Simulation summary

crystal & space group & system & method & remark & atomic volume [Å3/atom] & observed \\
\hline
CdMnSi & P4/nmm & - & GGA-PBEsol & not the ground state & 15 & - \\
Al2MgO6Si & P-3m1 & - & r²SCAN+D3(BJ) & - & 10 & - \\
CoIrMgSn & F-43m & - & GGA-PBEsol & - & 15 & - \\
RuPtCoAl3 & P4mm & - & GGA-PBEsol & - & 13 & - \\
C8H7BrO2 & P-1 & under biaxial strain of +1% in the (001) plane & rVV10 & - & 10 & unstrained C8H7BrO2 (P-1): volume = 10.70 Å³/atom (173 K, diffraction) \\
Sc2FeGe4Sn2 & I4/mmm & - & r2SCAN meta-GGA & - & 19 & - \\
cubic perovskite CaNbO3 & Pm-3m & - & r2SCAN meta-GGA & - & 13 & - \\
ThRhAs & P-43m & - & SevenNet-l3i5 (machine-learned potential) & - & 23 & - \\
Cu2Ge3 & P63/mmc & - & PET-OMAD-S (machine-learned potential) & - & 16 & - \\
C4Nb2WZr & C2/m & - & SOGGA11 & - & 11 & - \\
CsRbLi2SSe & Amm2 & - & r2SCAN meta-GGA & - & 35 & - \\
S3SeSn2TaTe2 & Cm & - & rev-vdW-DF2 & - & 26 & - \\
BIr & Cmcm & - & GGA-PBEsol & - & 11 & - \\
C24H12B2N4S4 & P-1 & at 0.5 gigapascals & HSE06+D3(BJ) & - & 12 & C24H12B2N4S4 (P-1) at ambient pressure: volume = 12.53 Å³/atom (173 K, diffraction) \\
Pt4RhV3 & Amm2 & - & r2SCAN meta-GGA & - & 14 & - \\
AgAu2Ni3Pb2 & Amm2 & - & PET-OMat-S (machine-learned potential) & - & 19 & - \\
AsBePRb4 & Cm & - & r2SCAN meta-GGA & - & 37 & - \\
C4HN5 & P21/c & uniaxial [100] strain of +0.5% & r²SCAN+D3(BJ)-ATM & - & 12 & unstrained C4HN5 (P21/c): volume = 12.72 Å³/atom (200 K, diffraction) \\
Ba3Nb2O9Sn & P-3m1 & under biaxial strain of -1% in the (10-10) plane & GGA-PBEsol & - & 14 & - \\
Ge5SeSnTe5 & Cm & uniaxial [001] strain of -3% & PET-OMat-S (machine-learned potential) & - & 28 & - \\
C4Ge2Si3Sn3 & Cm & - & GGA-PBEsol & - & 16 & - \\
C13H10N4O5 & C2 & at 1 gigapascals & PET-MAD-S 1.6+D3(BJ) (machine-learned potential) & - & 9 & C13H10N4O5 (C2) at ambient pressure: volume = 9.89 Å³/atom (120 K, diffraction) \\
cubic O3SnSr & Pm-3m & under biaxial strain of -1.5% in the (111) plane & CHGNet 0.3.0 (machine-learned potential) & - & 14 & unstrained O3SnSr (Pnma): volume = 13.13 Å³/atom (diffraction) \\
AuGeLiZn2 & I4mm & - & HSE06 hybrid DFT & - & 18 & - \\